[GLLB-SC] Mg3Al2P4 [C2/c], at 6 GPa: calculated minimum vertical band gap = 2.596 eV
[PBEsol] In2Al6As6BiSb [Cm] (remark: doubtful: the gap is so narrow that the bands may be crossed or inverted): calculated minimum vertical band gap = 0.016 eV
[GLLB-SC] InGaS3 [Cmc21], +1% [001] uniaxial strain: calculated minimum vertical band gap = 3.229 eV; vs observed: unstrained InGaS3 (P61): band gap = 2.73 eV (imaging spectroscopic ellipsometry)
[PBEsol] La3AsS3 [P21/m], +1.6% [001] uniaxial strain, lateral dimensions fixed: calculated minimum vertical band gap = 0.214 eV